DFT results

r2SCAN predicts that HfMo<sub>3</sub>N<sub>6</sub>Nb<sub>2</sub> (space group P3m1, trigonal) has an a-axis lattice constant of 2.911 Å, a cell parameter along the c axis of 17.27 Å, a ρ of 9.645 g/cm3, a mean nearest-neighbour distance of 2.203 Å, a shortest center-to-vertex distance in the Mo coordination polyhedron of 2.187 Å and a longest Mo bond length in the first coordination shell of 2.201 Å.
PBEsol gives Hf<sub>2</sub>O<sub>6</sub>Th (space group C2/m, monoclinic) (remark: doubtful) a CBM effective mass of 2.16 mₑ.
MACE-MPA-0 (machine-learned potential) predicts that C11b Si<sub>2</sub>W (ε_[100] = -3%, uniaxial) has an energy difference ΔE with respect to the unstrained lattice of 16.59 meV/atom and a uniaxial stress (tension positive) of -12.76 GPa.
GFN1-xTB (tight binding) gives a two-dimensional crystal of Se<sub>2</sub>Ti (in-plane ε<sub>xx</sub> = ε<sub>yy</sub> = -2%) a theoretical band gap E<sub>g</sub> of 0.00 eV.
r2SCAN gives calcite-type BGaO<sub>3</sub> (space group R-3c, rhombohedral) ((0001) plane strained biaxially by +2.4%) an out-of-plane strain normal to (0001) of -1.785 %.
WC gives Ni (space group Fm-3m) a density of states N(E) averaged over approximately E<sub>F</sub> ± 0.2 eV of 1.629 states/eV per atom, an average Fermi velocity of 2.896 10⁵ m/s, a spin polarization near the Fermi level of -78.83 % and a maximum site-projected spin moment of 0.636 μ_B. As measured, it has an ordered moment of 0.6 μB (for Ni, reduced to saturation at 0 K).
PBE predicts that CuGaO<sub>8</sub>W<sub>2</sub> (space group P2, monoclinic) ((010) plane strained biaxially by +0.5%) has a longest Ga bond length in the first coordination shell of 2.075 Å and an out-of-plane strain normal to (010) of -0.500 %.
PBEsol+D3(BJ) gives HgS<sub>6</sub>Zn<sub>5</sub> (space group Pm, monoclinic) (remark: doubtful: it includes the strain energy of another functional's geometry) a ΔH<sub>f</sub> of -0.75 eV/atom.
HSE06@PBE gives a two-dimensional crystal of CaH<sub>2</sub>O<sub>2</sub> (in-plane ε<sub>xx</sub> = ε<sub>yy</sub> = -1.5%) an E<sub>vac</sub> − E<sub>CBM</sub> of 0.97 eV.
PBE gives NiPtRu<sub>2</sub> (space group C2/m, monoclinic) a ρ of 13.93 g/cm3, a mean nearest-neighbour distance of 2.620 Å, an a-axis lattice constant of 8.909 Å, a b-axis lattice constant of 2.693 Å, a cell parameter along the c axis of 4.605 Å and an interaxial angle β in the conventional cell of 100.3 degrees.
PW91 gives ordered PtGe<sub>0.25</sub>Si<sub>0.75</sub> (space group Pm, monoclinic) ((010) plane strained biaxially by +0.5%) a density of states N(E) averaged over approximately E<sub>F</sub> ± 0.2 eV of 0.234 states/eV per atom.
PBEsol gives In2Au2O3S3 (space group C2) a ΔH<sub>f</sub> of -0.55 eV/atom.
PBEsol predicts that GdLaPd4 (space group F-43m) has a V/N of 18.8 Å3/atom.
r2SCAN predicts that MoN<sub>2</sub>Ti (space group P-3m1, trigonal) ((0001) plane strained biaxially by +1%) has a V/N of 10.0 Å3/atom.
LDA (VWN) gives OsAgS3 (space group R3c) a density of states N(E) averaged over approximately E<sub>F</sub> ± 0.2 eV of 0.687 states/eV per atom.
PBE gives AuCoMn<sub>2</sub> (space group P4/mmm, tetragonal) (remark: not the ground state) a magnetization M of 2.23 μB/atom.
PBE+D3(BJ) predicts that MoReS<sub>4</sub> (space group Cm, monoclinic) (ε_[010] = -2.4%, uniaxial) has a V/N of 16.9 Å3/atom.
LDA predicts that Cu2IrGa (space group Fm-3m) has a theoretical band gap E<sub>g</sub> of 0.00 eV.
PET-MAD-S 1.6+D3(BJ) (machine-learned potential) gives SiS2 (space group P42/nmc) (on the lattice of GeS2) (remark: without LO-TO splitting) a maximum zone-center phonon frequency (no LO-TO splitting) of 609 1/cm. Experiment gives unstrained SiS2 (bulk chain structure of edge-sharing tetrahedra, Ibam) a highest zone-centre phonon of 630 cm⁻¹ (Raman).
PBE+U gives Cs<sub>4</sub>F<sub>12</sub>Mn<sub>3</sub>Sr (space group R-3m, rhombohedral) an a-axis lattice constant of 6.534 Å and a cell parameter along the c axis of 32.33 Å.
r2SCAN predicts that Pb2AlBiO6 (space group Fm-3m) (at 12 GPa) (remark: doubtful) has an orientationally averaged effective hole mass (harmonic average) of 0.587 mₑ.
PBE+U predicts that F<sub>7</sub>FeLi<sub>2</sub>Sc (space group Imma, orthorhombic) has a magnetization M of 0.00 μB/atom.
PBEsol predicts that L21 GeNi<sub>2</sub>Zn has a single-crystal elastic constant C44 of 83.56 GPa and a Poisson's ratio (Voigt–Reuss–Hill average) of 0.394.
MS2 gives AlBN<sub>4</sub>Y<sub>2</sub> (space group Pm, monoclinic) an orientationally averaged effective hole mass (harmonic average) of 1.507 mₑ.